Melting point, by material and method

chalcopyrite AgAlS2. Experiment gives 1323 K. Calculations give 1346 K with r2SCAN meta-GGA.

stannite-type Cu2CdSnSe4. Experiment gives 780 °C, or 1053 K (tetragonal, incongruent). Calculations give 743.6 K with DFT (PBEsol) and 893.2 K with r2SCAN meta-GGA.

C15 LaMg2 (Fd-3m). Measurements give 1048 K. Calculations give 1099 K with r2SCAN meta-GGA.

bcc V. Measurements give 1910 °C, or 2183 K (>99% purity), 2175 K (bcc) and 2163 K (uncertain). Calculations give 2214 K with DFT (PBEsol).

chalcopyrite AgInSe2. Experiment gives 780 °C, or 1053 K and 1046 K. Calculations give 1022 K with r2SCAN meta-GGA.

LiF (Fm-3m). In the lab it is 845 °C, or 1118 K (cubic). Calculations give 1178 K with r2SCAN meta-GGA.

SrZnF4 (I41/a). In the lab it is 729 °C, or 1002 K. Calculations give 891 K with PET-MAD, by thermodynamic integration, by a universal potential.

chalcopyrite ZnSiAs2. In the lab it is 1311 K (chalcopyrite), 1370 K and 1369 K. Calculations give 1355 K with r2SCAN meta-GGA and 1049 K with DFT (PBEsol).